PET-MAD-S 1.6 (machine-learned potential) predicts that Y3Sc3AuSi2 (space group P-62m) (remark: without LO-TO splitting) has a highest phonon wavenumber at q = 0 (without LO–TO splitting) of 275 cm-1.
LDA gives C40 CrSi2 (-3% biaxial strain in the (0001) plane) (remark: without LO-TO splitting) a highest phonon wavenumber at q = 0 (without LO–TO splitting) of 517 cm-1. In experiments on CrSi2 (P6222), the highest zone-centre phonon is 456 cm⁻¹ (the highest Raman-active mode, at 295 K, by Raman spectroscopy, on a single crystal).
r2SCAN gives OsPdAs (space group F-43m) (remark: without LO-TO splitting) a highest phonon wavenumber at q = 0 (without LO–TO splitting) of 239 cm-1.
PBEsol gives Pt3Au6ZnHg2 (space group Cmm2) (+2% biaxial strain in the (100) plane, other dimensions held) (remark: without LO-TO splitting) a highest phonon wavenumber at q = 0 (without LO–TO splitting) of 161 cm-1.
PBEsol predicts that BaGeHIn (space group P3m1) (remark: without LO-TO splitting) has a highest phonon wavenumber at q = 0 (without LO–TO splitting) of 988 cm-1.
MACE-MPA-0 (machine-learned potential) predicts that FeNb5 (space group P4/mmm) (+1.6% biaxial strain in the (001) plane) (remark: without LO-TO splitting) has a highest phonon wavenumber at q = 0 (without LO–TO splitting) of 223 cm-1.
r2SCAN gives F2NaO2 (space group C2/m) (remark: without LO-TO splitting) a highest phonon wavenumber at q = 0 (without LO–TO splitting) of 1703 cm-1.
r2SCAN gives Br6Cs2Te (space group I4/mmm) (remark: without LO-TO splitting) a highest phonon wavenumber at q = 0 (without LO–TO splitting) of 188 cm-1.
HISS predicts that B2NiY (space group Amm2) (at 2 GPa) (remark: without LO-TO splitting) has a highest phonon wavenumber at q = 0 (without LO–TO splitting) of 1072 cm-1.
r2SCAN+D3(BJ)-ATM predicts that H2RbSi (space group C2) (remark: without LO-TO splitting) has a highest phonon wavenumber at q = 0 (without LO–TO splitting) of 1946 cm-1.
HSE06 gives L12 ZrPt3 (space group Pm-3m) (remark: without LO-TO splitting) a highest phonon wavenumber at q = 0 (without LO–TO splitting) of 172 cm-1.
r2SCAN predicts that TaSi (space group I41md) (remark: without LO-TO splitting) has a highest phonon wavenumber at q = 0 (without LO–TO splitting) of 385 cm-1.
PET-OMat-S (machine-learned potential) predicts that Ga2In2N5Sb (space group R3m) (remark: without LO-TO splitting) has a highest phonon wavenumber at q = 0 (without LO–TO splitting) of 611 cm-1.
PET-OMat-S (machine-learned potential) gives Cu3GaTi2 (space group R-3m) (remark: without LO-TO splitting) a highest phonon wavenumber at q = 0 (without LO–TO splitting) of 331 cm-1.
PET-MAD-S 1.6 (machine-learned potential) predicts that TlGeP (space group P3m1) (on the lattice of AlGeP) (remark: without LO-TO splitting) has a highest phonon wavenumber at q = 0 (without LO–TO splitting) of 462 cm-1.
PET-OMat-S (machine-learned potential) predicts that AuGaZr2 (space group Pmmm) (remark: without LO-TO splitting) has a highest phonon wavenumber at q = 0 (without LO–TO splitting) of 216 cm-1.